Simulation summary

BaPbZr$_2$O$_6$ (space group Pmm2) (-0.5% strain applied along the [001] axis) was studied in PBEsol, where its lattice constant a equals 4.153 Å, its cell length b equals 5.892 Å, its lattice constant c equals 5.901 Å, its mass per unit volume equals 7.164 g/cc, its mean nearest-neighbour distance equals 2.161 Å and its minimum distance from Zr to its nearest neighbors equals 2.003 Å.
Within PBEsol, Ga$_8$P$_5$As$_2$Sb (space group R3m) is found to have a lattice constant a of 3.942 Å, a lattice constant c of 77.45 Å, a mass per unit volume of 4.704 g/cc and a mean nearest-neighbour distance of 2.382 Å.
Within r2SCAN, Al$_3$InN$_4$ (space group Cm) (-1.5% strain applied along the [010] axis) is found to have a lattice constant a of 11.81 Å, a cell length b of 3.154 Å, a lattice constant c of 5.600 Å, a mass per unit volume of 4.536 g/cc, a mean nearest-neighbour distance of 1.911 Å and a minimum distance from In to its nearest neighbors of 2.079 Å.
GeSi$_2$O$_6$ (space group C222) was studied in r2SCAN, where its lattice constant a equals 5.118 Å, its cell length b equals 9.016 Å, its lattice constant c equals 5.650 Å, its mass per unit volume equals 2.864 g/cc and its mean nearest-neighbour distance equals 1.622 Å.
TiTaC$_2$ (space group R$\bar{3}$m) (ε$_{biax}$ = -0.5% in the (0001) plane) was studied in PBEsol, where its lattice constant a equals 3.081 Å, its lattice constant c equals 15.17 Å, its mass per unit volume equals 10.10 g/cc, its mean nearest-neighbour distance equals 2.175 Å, its minimum distance from Ti to its nearest neighbors equals 2.168 Å and its maximum distance from Ti to its first-shell neighbors equals 2.168 Å.
Within r2SCAN, LaRh$_2$As$_2$ (space group P4/nmm) (ε$_{biax}$ = +1.5% in the (001) plane) is found to have a lattice constant a of 4.391 Å, a lattice constant c of 9.767 Å, a mass per unit volume of 8.722 g/cc, a mean nearest-neighbour distance of 2.636 Å, a minimum distance from As to its nearest neighbors of 2.456 Å and a maximum distance from As to its first-shell neighbors of 2.557 Å. Measurements on unstrained LaRh2As2 (tetragonal CaBe2Ge2-type, P4/nmm) find a = 4.313, c = 9.879 Å (powder XRD).
Within PBEsol, In$_2$GaAlO$_6$ (space group P$\bar{6}$m2) (ε$_{biax}$ = -2% in the (11$\bar{2}$0) plane) is found to have a lattice constant a of 3.262 Å, a lattice constant c of 11.74 Å, a mass per unit volume of 6.349 g/cc, a mean nearest-neighbour distance of 1.940 Å, a minimum distance from In to its nearest neighbors of 2.151 Å and a maximum distance from In to its first-shell neighbors of 2.181 Å.
Within PBEsol, 18H-silicon carbide is found to have a lattice constant a of 3.080 Å, a lattice constant c of 45.36 Å, a mass per unit volume of 3.216 g/cc, a mean nearest-neighbour distance of 1.886 Å, a minimum distance from Si to its nearest neighbors of 1.885 Å and a maximum distance from Si to its first-shell neighbors of 1.895 Å. As measured, it has a = 3.073, c = 47.75 Å (α, 19-layer). As measured, SiC (6H, P63mc) has a density of 3.21 g/cm³.
Within r2SCAN, CdSnSi$_2$O$_6$ (space group C2/c) (ε$_{biax}$ = +1.2% in the (001) plane) is found to have a lattice constant a of 10.79 Å, a cell length b of 9.299 Å, a lattice constant c of 5.416 Å, a mass per unit volume of 4.862 g/cc, a mean nearest-neighbour distance of 1.752 Å and a minimum distance from Cd to its nearest neighbors of 2.258 Å.
TiIr$_2$NbO$_8$ (space group Cmmm) (at 4 GPa) was studied in PBE, where its lattice constant a equals 6.513 Å, its cell length b equals 6.525 Å, its lattice constant c equals 6.233 Å, its mass per unit volume equals 8.188 g/cc and its mean nearest-neighbour distance equals 1.993 Å.
Pb$_5$S$_2$Se$_3$ (space group C2/m) was studied in PBEsol, where its lattice constant a equals 14.12 Å, its cell length b equals 4.260 Å, its lattice constant c equals 10.43 Å, its mass per unit volume equals 8.131 g/cc, its mean nearest-neighbour distance equals 2.984 Å and its conventional-cell β equals 119.5 degrees.
SrZrPt4 (space group F-43m) was studied in PBEsol, where its lattice constant a equals 7.583 Å, its mass per unit volume equals 14.61 g/cc, its mean nearest-neighbour distance equals 2.835 Å, its minimum distance from Pt to its nearest neighbors equals 2.681 Å and its maximum distance from Pt to its first-shell neighbors equals 2.681 Å.
FePtPdNi (space group Cmmm) (+1.5% biaxial strain in the (001) plane) was studied in PBE, where its lattice constant a equals 7.612 Å, its cell length b equals 10.98 Å, its lattice constant c equals 2.670 Å, its mass per unit volume equals 12.38 g/cc, its mean nearest-neighbour distance equals 2.614 Å and its minimum distance from Ni to its nearest neighbors equals 2.572 Å.
Within PBE, beta-tellurium trioxide (at 15 GPa) is found to have a lattice constant a of 4.762 Å, a lattice constant c of 13.10 Å, a mass per unit volume of 6.801 g/cc, a mean nearest-neighbour distance of 1.920 Å, a minimum distance from Te to its nearest neighbors of 1.920 Å and a maximum distance from Te to its first-shell neighbors of 1.920 Å. Measurements on TeO3 (R-3c) at ambient pressure find a = 4.901, c = 13.03 Å (powder X-ray diffraction) and a density of 5.07 g/cm³.
Within PBEsol, Au$_3$Ag$_3$Sn$_2$ (space group Pmm2) is found to have a lattice constant a of 3.028 Å, a cell length b of 9.398 Å, a lattice constant c of 5.309 Å, a mass per unit volume of 12.66 g/cc, a mean nearest-neighbour distance of 2.883 Å and a minimum distance from Ag to its nearest neighbors of 2.834 Å.
In$_4$S$_5$Se (space group C2) (-0.5% strain applied along the [100] axis) was studied in LDA, where its lattice constant a equals 11.35 Å, its cell length b equals 6.577 Å, its lattice constant c equals 7.041 Å, its mass per unit volume equals 5.293 g/cc, its mean nearest-neighbour distance equals 2.541 Å and its minimum distance from In to its nearest neighbors equals 2.520 Å.
Within PBE, In$_2$SeS (space group Pmn2$_1$) (at 2 GPa) is found to have a lattice constant a of 4.061 Å, a cell length b of 4.458 Å, a lattice constant c of 10.93 Å, a mass per unit volume of 5.716 g/cc, a mean nearest-neighbour distance of 2.584 Å and a minimum distance from S to its nearest neighbors of 2.539 Å.
W$_3$TaS$_4$Se$_4$ (space group P3m1) (ε$_{biax}$ = +1.6% in the (0001) plane) was studied in PBE+D3(BJ), where its lattice constant a equals 3.304 Å, its lattice constant c equals 24.70 Å, its mass per unit volume equals 8.369 g/cc, its mean nearest-neighbour distance equals 2.487 Å, its minimum distance from S to its nearest neighbors equals 2.431 Å and its maximum distance from S to its first-shell neighbors equals 2.452 Å.
HfPd5 (space group F-43m) was studied in PBE, where its lattice constant a equals 7.338 Å, its mass per unit volume equals 11.95 g/cc, its mean nearest-neighbour distance equals 2.740 Å, its minimum distance from Hf to its nearest neighbors equals 3.043 Å and its maximum distance from Hf to its first-shell neighbors equals 3.177 Å.
Within PBE+D3(BJ), MoVS$_4$ (space group P$\bar{6}$m2) (ε$_{biax}$ = -1.2% in the (0001) plane) is found to have a lattice constant a of 3.107 Å, a lattice constant c of 11.87 Å, a mass per unit volume of 4.605 g/cc, a mean nearest-neighbour distance of 2.361 Å, a minimum distance from S to its nearest neighbors of 2.332 Å and a maximum distance from S to its first-shell neighbors of 2.389 Å.
Within PBE+D3(BJ), AuO2 (space group Cmcm) (+0.8% uniaxial strain along [100]) is found to have a lattice constant a of 3.066 Å, a cell length b of 10.66 Å, a lattice constant c of 5.104 Å, a mass per unit volume of 9.120 g/cc, a mean nearest-neighbour distance of 1.990 Å and a minimum distance from O to its nearest neighbors of 1.989 Å.
Within PBEsol, 2H-gallium arsenide (+1.2% strain applied along the [0001] axis) is found to have a lattice constant a of 3.982 Å, a lattice constant c of 6.654 Å, a mass per unit volume of 5.257 g/cc, a mean nearest-neighbour distance of 2.451 Å, a minimum distance from As to its nearest neighbors of 2.451 Å and a maximum distance from As to its first-shell neighbors of 2.477 Å. Experimentally, unstrained GaAs (P63mc) has a = 3.989, c = 6.564 Å (powder). Experimentally, unstrained GaAs (cubic, F-43m) has a density of 5.32 g/cm³ (298 K).
Within PBEsol, Ga3NPAs (space group Cm) (-0.5% biaxial strain in the (001) plane) is found to have a lattice constant a of 12.16 Å, a cell length b of 3.656 Å, a lattice constant c of 10.34 Å, a mass per unit volume of 5.237 g/cc, a mean nearest-neighbour distance of 2.110 Å and a minimum distance from P to its nearest neighbors of 2.322 Å.
TaPbSe$_2$ (space group P$\bar{6}$m2) (at 1 GPa) was studied in PBEsol, where its lattice constant a equals 3.406 Å, its lattice constant c equals 9.322 Å, its mass per unit volume equals 9.685 g/cc, its mean nearest-neighbour distance equals 2.681 Å, its minimum distance from Pb to its nearest neighbors equals 2.999 Å and its maximum distance from Pb to its first-shell neighbors equals 2.999 Å. Experiment gives TaPbSe2 (P-6m2) at ambient pressure a = 3.447, c = 9.353 Å (295 K, powder X-ray diffraction).